First-principles data

Q: What does r²SCAN+D3(BJ) give for Ca2TlIO6 in R3?
A: The volume is 15.3 Å³/atom.

Task: estimate the HISS+SOC result for MgAg2SiSe4 in I-42m.
Answer: calculated band gap 2.25 eV

Task: estimate the DFT (r2SCAN) result for MoAs in P-6m2 (under uniaxial strain of -3% in the [0001] direction, other dimensions fixed).
Answer: resistivity times mean free path, ρλ (in the basal plane) 13.69 10⁻¹⁶ Ω m², resistivity times mean free path, ρλ (along c) 10.00 10⁻¹⁶ Ω m², energy relative to the unstrained cell 20.17 meV/atom and uniaxial stress, positive in tension -13.79 GPa

Task: estimate the r²SCAN+rVV10 result for SnPbSi2O8 in C2/m.
Answer: volume 10.2 Å³/atom

Q: What does DFT-LDA give for SrCa2SnO in P4/mmm?
A: The calculated band gap is 0.00 eV.

Task: estimate the DFT (r2SCAN) result for Ti3InN2 in P6_3/mmc.
Answer: density of states within about 0.4 eV of the Fermi level 0.510 states/eV per atom

Q: What does HISS give for NbWRu6Si4 in I4/mmm?
A: The volume is 12.9 Å³/atom.

Task: estimate the rVV10 result for AsPO2F6 in P-1 (pressurized to 2 GPa).
Answer: volume 12.0 Å³/atom

Q: What does hybrid DFT (HSE06) give for Cd2HgZn3Se6 in P3m1?
A: The calculated band gap is 1.22 eV.

Task: estimate the DFT (r2SCAN) result for ordered ZrTaSi0.25Ge0.75 in Amm2.
Answer: density of states within about 0.4 eV of the Fermi level 0.470 states/eV per atom

Task: estimate the r²SCAN+rVV10 result for Ge3O4 in P2_1/c (remark: doubtful).
Answer: lattice constant a 7.501 Å

Task: estimate the DFT (PBEsol) result for RhPd3Zn4 in P4/mmm.
Answer: bulk modulus 177 GPa

Task: estimate the PET-OMat-S+D3(BJ) (machine-learned potential) result for Li2TeIBr5 in Cm (under uniaxial strain of +2% in the [100] direction).
Answer: volume 28.8 Å³/atom

Task: estimate the hybrid DFT (HSE06) result for WNb3Se4Te4 in P3m1.
Answer: density of states within about 0.4 eV of the Fermi level 0.527 states/eV per atom

Q: What does PET-OMAD-S (machine-learned potential) give for HfPdSi in C2/m?
A: The shear modulus (Hill average) is 80.54 GPa, the Young's modulus (Hill average) is 208.2 GPa, the energy relative to the Pnma structure is 90.51 meV/atom, the Poisson's ratio (Hill average) is 0.293, the longitudinal speed of sound in a polycrystal is 5.021 km/s and the transverse speed of sound in a polycrystal is 2.717 km/s.

Task: estimate the PBEsol+U+SOC result for SrFeOsO6 in P312 (remark: doubtful).
Answer: calculated band gap 0.00 eV

Q: What does DFT (r2SCAN) give for ordered NaCd0.5Zn1.5Al0.5Ga0.5Te4 in P1?
A: The calculated smallest direct gap is 1.689 eV.

Task: estimate the hybrid DFT (HSE06) result for VSe in P-6m2 (remark: without LO-TO splitting).
Answer: top optical phonon 324 cm-1

Q: What does DFT-LDA give for vacancy-ordered double perovskite Rb2PtCl6?
A: The volume is 24.3 Å³/atom.
Experimentally, it has a volume of 26.81 Å³/atom (diffraction).

Task: estimate the DFT (r2SCAN) result for SrNb2O6 in C2/m (remark: doubtful).
Answer: hole mass (harmonic mean over directions) 1.379 m_e

Task: estimate the DFT (r2SCAN) result for HgMgC4N4S4 in I-4.
Answer: static permittivity 5.4

Q: What does GAM give for Ba2Mg2P2O in I4/mmm?
A: The bulk modulus is 35 GPa.

Task: estimate the DFT (PBEsol) result for C38-type MnAlGe.
Answer: volume 14.4 Å³/atom
Measurements on it find a volume of 15.15 Å³/atom (diffraction).

Task: estimate the AM05 result for Mg2PdNi in P4/mmm.
Answer: energy of formation -0.37 eV/atom